According to PBEsol, rock-salt ScS (uniaxial [110] strain of +2.25%) has a density of states within about 0.2 eV of the Fermi level of 0.505 states/eV per atom, a mean Fermi velocity of 7.391 10⁵ m/s, a Drude plasma energy (mean over directions) of 6.667 eV, a resistivity times mean free path, ρλ (mean over directions) of 8.710 10⁻¹⁶ Ω m², an energy relative to the unstrained cell of 3.351 meV/atom and a uniaxial stress, positive in tension of 2.678 GPa.

At the PBEsol level, ZrInN₂ (space group P4/mmm) (1/1 superlattice) shows a density of 7.800 g/cm³, a mean distance to the nearest neighbour of 2.299 Å, a lattice constant a of 3.251 Å, a lattice constant c of 4.714 Å, a mean distance from Zr to its 6 nearest neighbours of 2.318 Å and a mean distance from In to its 6 nearest neighbours of 2.318 Å.

According to r²SCAN+SOC, antifluorite Li₂Se (under an applied pressure of 8 GPa) has a hole mass (harmonic mean over directions) of 0.547 m_e.

At the PBEsol level, wurtzite BeO (space group P6₃mc) (under an applied pressure of 12 GPa) shows a lattice constant a of 2.651 Å, a lattice constant c of 4.305 Å, a density of 3.170 g/cm³, a mean distance to the nearest neighbour of 1.619 Å, a shortest distance from O to its first shell of neighbours of 1.619 Å and a longest distance from O to its first shell of neighbours of 1.626 Å. Measurements on BeO (bromellite, wurtzite type, P63mc) at ambient pressure find a = 2.69, c = 4.34 Å. Measurements on BeO (α, P63mc) at ambient pressure find a density of 3.01 g/cm³.

At the PBEsol level, B1 ScSb shows a density of states within about 0.2 eV of the Fermi level of 0.183 states/eV per atom, a mean Fermi velocity of 6.911 10⁵ m/s, a Drude plasma energy (mean over directions) of 3.035 eV and a resistivity times mean free path, ρλ (mean over directions) of 37.38 10⁻¹⁶ Ω m².

At the PBEsol level, rutile-type OsO₂ ((110)-plane biaxial strain: -1.5%) shows a lattice constant a of 4.439 Å, a lattice constant c of 3.133 Å, a density of 11.96 g/cm³, a mean distance to the nearest neighbour of 1.932 Å, a shortest distance from Os to its first shell of neighbours of 1.915 Å and a longest distance from Os to its first shell of neighbours of 1.988 Å. Experiment gives unstrained OsO2 (rutile, P42/mnm) a = 4.5, c = 3.184 Å (Guinier X-ray diffraction). Experiment gives unstrained OsO2 (tetragonal, P42/mnm) a density of 11.37 g/cm³ (294 K).

According to r²SCAN, BaSiF₆ (space group R3̄m) has an elastic constant C33 of 139.4 GPa, an elastic constant C44 of 18.56 GPa, a Poisson's ratio (Hill average) of 0.301, a longitudinal speed of sound in a polycrystal of 4.829 km/s and an elastic Debye temperature of 364.7 K.

According to LDA, InGa₂PBi₂ (space group I4̄m2) has a density of states within about 0.2 eV of the Fermi level of 0.123 states/eV per atom.

At the PBEsol level, YGaN₂ (space group P3m1) shows a volume of 14.6 Å³/atom.

According to PET-OMat-S (machine-learned potential), Hf2ZrCN2 (space group P-3m1) has a bulk modulus of 240 GPa.

At the PBE level, diamond (C) shows a theoretical band gap of 4.13 eV. In experiments on C (Fd-3m), the band gap is 5.33 eV (diamond, indirect).

At the HSE06@PBE level, rock-salt RbH shows a theoretical band gap of 3.88 eV. When it is measured, the band gap is 4.91 eV (powder, optical transmission).

At the PBEsol level, cubic Mg₂Si (uniaxial [001] strain of -1.5%) shows a volume of 20.9 Å³/atom. As measured, unstrained Mg2Si (Fm-3m) has a volume of 21.34 Å³/atom (diffraction).

According to PBE, Mo₂CSi (space group P6̄m2) has a density of states within about 0.2 eV of the Fermi level of 0.399 states/eV per atom and a mean Fermi velocity of 4.193 10⁵ m/s.

At the r²SCAN+rVV10 level, B2NAs (space group P-4m2) (+2% biaxial strain in the (001) plane, other dimensions held) shows an energy relative to the unstrained cell of 11.07 meV/atom and a mean in-plane stress, positive in tension of 9.210 GPa.

At the PBE level, Nb2AlC MAX phase (space group P63/mmc) shows a volume of 14.7 Å³/atom.